When Al3P2As [P3m1] (-2.4% equibiaxial strain in (0001)) is calculated with GGA-PBEsol, the calculated Eg (direct) is 2.228 eV. We ran HSE on matlockite-type BaFBr [P4/nmm] (-2.4% uniaxial strain along [110]) and found that its calculated Eg (direct) is 5.946 eV. Experimentally, unstrained BaFBr (P4/nmm) has a band gap of 8.3 eV (excitation spectrum threshold). We ran r²SCAN on Hf2PbBaO6 [P4/mmm] and found that its calculated Eg (direct) is 3.950 eV. When BaSrZr2O6 [Amm2] (-0.5% uniaxial strain along [001]) is calculated with HSE06@PBE, the calculated Eg (direct) is 5.478 eV.